First-principles data

When RhCuAl2 intermetallic in Fm-3m, No. 225 is calculated with r2SCAN, the DOS near EF (about ±0.2 eV) is 0.334 states/eV per atom, the Fermi velocity averaged over the Fermi surface is 8.935 10⁵ m/s, the isotropic shear modulus μ (Hill approximation) is 60.25 GPa, the isotropic Young's modulus in the Voigt–Reuss–Hill (VRH) scheme is 161.9 GPa, the C11 is 205.1 GPa and the C12 is 156.7 GPa.

When zinc blende GaP is calculated with PBEsol, the Poisson's ratio νH in the Hill approximation is 0.242, the longitudinal sound speed in the polycrystalline material is 6.128 km/s, the transverse sound velocity vt of the polycrystalline aggregate is 3.573 km/s and the Debye temperature ΘD from the average sound velocity is 434.1 K. When it is measured, the Poisson's ratio is 0.31 (single crystal), the longitudinal speed of sound is 6.32 km/s (298 K), the transverse speed of sound is 3.75 km/s and the Debye temperature is 446 K (sphalerite).

When W3Ru intermetallic in Pm-3m, No. 221 is calculated with revPBE, the volume per atom is 15.9 Å3/atom.

When rock-salt BaS in Fm-3m (-0.75% biaxial strain in the (111) plane) is calculated with GLLB-SC, the orientationally averaged effective hole mass (harmonic average) is 0.687 m₀.

When wurtzite CdS in P63mc, No. 186 is calculated with PBEsol, the unit-cell parameter a is 4.131 Å, the cell parameter along the c axis is 6.721 Å, the mass density is 4.831 g/cm3 and the average nearest-neighbor distance is 2.525 Å. As measured, CdS (P63mc) has a = 4.136, c = 6.714 Å (hexagonal, 300 K) and a density of 4.8 g/cm³ (hexagonal).

We ran LDA on RuIr intermetallic in P-6m2, No. 187 and found that its volume per atom is 13.4 Å3/atom.

When ZrCu2In in Fm-3m is calculated with PET-OMAD-S (machine-learned potential), the longitudinal sound speed in the polycrystalline material is 4.580 km/s, the transverse sound velocity vt of the polycrystalline aggregate is 2.320 km/s and the Debye temperature ΘD from the average sound velocity is 307.5 K.

We ran LDA (VWN) on TiSiC2 in P-4m2, No. 115 (biaxial ε∥ = -1.6%, (110) plane) and found that its theoretical E_gap is 0.39 eV.

When C in Fd-3m, No. 227 (biaxial ε∥ = -1.6%, (001) plane) is calculated with PBE, the ΔE vs. the undeformed cell is 10.81 meV per atom and the average in-plane normal stress (+ tensile, − compressive) is -19.50 GPa.

When wurtzite InN in P63mc is calculated with PBEsol, the isotropic shear modulus μ (Hill approximation) is 54.11 GPa, the isotropic Young's modulus in the Voigt–Reuss–Hill (VRH) scheme is 143.2 GPa, the C11 is 214.5 GPa, the C12 is 106.2 GPa, the C13 is 88.13 GPa and the C33 is 222.1 GPa. Measurements on it find a C12 of 104 GPa (298 K). Measurements on InN (P63mc) find a C11 of 225 GPa (film, grazing-incidence inelastic x-ray scattering), a C13 of 108 GPa (film, grazing-incidence inelastic x-ray scattering) and a C33 of 265 GPa (film, grazing-incidence inelastic x-ray scattering).

We ran LDA on full-Heusler TiNi2Sn and found that its enthalpy of formation is -0.51 eV/atom. When it is measured, the formation enthalpy is -187 kJ/mol, or -0.485 eV/atom (298 K, direct reaction calorimetry).

When CrB-type NbB (+2.25% [010]/[001] shear strain) is calculated with PBEsol, the DOS near EF (about ±0.2 eV) is 0.236 states/eV per atom, the Fermi velocity averaged over the Fermi surface is 5.905 10⁵ m/s, the intraband plasma frequency ωp (isotropic average) is 4.879 eV, the orientation-averaged ρλ product is 13.89 10⁻¹⁶ Ω m², the ΔE vs. the undeformed cell is 3.516 meV per atom and the shearing stress is 4.484 GPa.

When Al3P2N in Cmc21 is calculated with PBEsol, the mass density is 2.660 g/cm3, the average nearest-neighbor distance is 2.067 Å, the unit-cell parameter a is 10.88 Å, the unit cell dimension b is 6.203 Å, the cell parameter along the c axis is 5.805 Å and the avg. distance from N to its 4 NNs is 1.926 Å.

We ran PBEsol on Ti3Pt intermetallic in Pm-3n, No. 223 and found that its intrinsic resistivity at 300 K is 66.6 μΩ·cm.

When TaNbMo2 intermetallic in Fm-3m, No. 225 is calculated with r2SCAN, the lowest optical phonon frequency at Γ (imaginary shown as negative) is 190.8 cm⁻¹, the e-ph coupling constant is 0.272 and the 300 K electron mean free path is 15.73 nm.

We ran revPBE+D3(BJ) on Al3PSb2 in I-4m2 (+1.12% shear strain between [001] and [100]) and found that its orientationally averaged effective hole mass (harmonic average) is 0.217 m₀.

When rock salt MgSe is calculated with LDA, the static dielectric constant is 16.9.

We ran PBE on rock salt SrO (biaxial ε∥ = -1%, (001) plane) and found that its theoretical E_gap is 3.34 eV. In experiments on unstrained SrO (Fm-3m), the band gap is 5.77 eV.

We ran PBEsol on body-centered cubic K ((110)-plane biaxial strain: -2.4%, cell clamped out of plane) and found that its average nearest-neighbor distance is 4.410 Å, its minimum distance from K to its nearest neighbors is 4.410 Å and its distance from potassium to the furthest atom in its first coordination sphere is 4.482 Å.

We ran PBE+D4 on AlBN2 in P3m1 (-2.25% uniaxial strain along [1-100], other dimensions held) and found that its orientationally averaged effective hole mass (harmonic average) is 0.847 m₀, its ΔE vs. the undeformed cell is 5.557 meV per atom and its uniaxial stress (tension positive) is -9.919 GPa.

We ran PBEsol on rock salt CaSe in Fm-3m, No. 225 and found that its isotropic shear modulus μ (Hill approximation) is 34.83 GPa, its isotropic Young's modulus in the Voigt–Reuss–Hill (VRH) scheme is 85.47 GPa, its C11 is 118.6 GPa, its C12 is 18.94 GPa and its C44 is 27.31 GPa.

When antifluorite Li2Te in Fm-3m, No. 225 is calculated with PBEsol, the bulk modulus is 27 GPa.

We ran PBEsol on GeSi5 in I-4m2, No. 119 (remark: without LO-TO splitting) and found that its ω_max(Γ) is 495 cm⁻¹.

When wurtzite CdO is calculated with PET-OMAD-S (machine-learned potential), the lowest optical phonon frequency at Γ (imaginary shown as negative) is 48.92 cm⁻¹.